DFT results

[GGA-PBEsol] In2ScAlN4 in R3m, no. 160, +1% biaxial strain in the (0001) plane: cell length a = 3.195 Å, c-axis length = 30.78 Å, density = 6.548 g cm⁻³, average nearest-neighbour interatomic distance = 2.222 Å, minimum distance from Al to its nearest neighbors = 2.139 Å, maximum distance from Al to its first-shell neighbors = 2.161 Å
[GGA-PBEsol] Cd2AsCl in R3m, no. 160: cell length a = 4.416 Å, c-axis length = 20.45 Å, density = 4.836 g cm⁻³, average nearest-neighbour interatomic distance = 2.596 Å
[GGA-PBEsol] YFe5 in P6/mmm, no. 191, -3% biaxial strain in the (0001) plane: cell length a = 4.750 Å, c-axis length = 3.955 Å, density = 7.911 g cm⁻³, average nearest-neighbour interatomic distance = 2.447 Å, minimum distance from Fe to its nearest neighbors = 2.375 Å, maximum distance from Fe to its first-shell neighbors = 2.406 Å; vs observed: unstrained YFe5 (P6/mmm): a = 4.87, c = 4.06 Å (diffraction)
[GGA-PBEsol] Cs2AuSbCl6 in P4/mmm, no. 123, at 2 GPa: cell length a = 5.161 Å, c-axis length = 10.62 Å, density = 4.681 g cm⁻³, average nearest-neighbour interatomic distance = 2.764 Å, minimum distance from Cl to its nearest neighbors = 2.580 Å, maximum distance from Cl to its first-shell neighbors = 2.717 Å